According to r²SCAN-L, Pt3Au [Cmmm] has a volume per atom of 16 Å³ per atom.
At the SevenNet-l3i5 (machine-learned potential) level, Ta3CrAl2C2 [P3m1] shows a volume per atom of 14 Å³ per atom.
According to DFT (PBEsol), In6PAs2Sb3 [P1] (remark: doubtful: it relaxed to a cell whose proportions differ from the given one's by over 8%) has a volume per atom of 31 Å³ per atom.
According to DFT (PBEsol), Pt7Cu [Fm-3m] has a volume per atom of 15 Å³ per atom. When it is measured, the volume is 14.77 Å³/atom (diffraction).
According to DFT (r2SCAN), Cu4In4Se7S [Imm2] (-3.6% [010] uniaxial strain) has a volume per atom of 24 Å³ per atom.
According to DFT (r2SCAN), ordered AlAs0.375Sb0.625 [R3m] (at p = 8 GPa) has a volume per atom of 24 Å³ per atom.
At the DFT (PBEsol) level, NaCaIrH6 [P4/nmm] (-0.8% biaxial strain parallel to (001)) shows a volume per atom of 10 Å³ per atom.
At the BEEF-vdW level, WCu3 [P4/mmm] shows a volume per atom of 13 Å³ per atom.
At the DFT (r2SCAN) level, Ti4CoCu8Al3 [P4/mmm] (at 12 GPa) shows a volume per atom of 12 Å³ per atom.
At the r²SCAN+D3(BJ) level, SnTeS4 [P-1] (ordered P-1 structure with 50% unlike-atom pairs) shows a volume per atom of 24 Å³ per atom.
According to rVV10, naphthalene (C10H8) (at p = 1.5 GPa) has a volume per atom of 8 Å³ per atom. Measurements on C10H8 (P21/c) at ambient pressure find a volume of 9.51 Å³/atom (293 K, diffraction).
At the r²SCAN+rVV10 level, CrNiF6 [R-3] (-1% biaxial strain parallel to (0001)) shows a volume per atom of 11 Å³ per atom.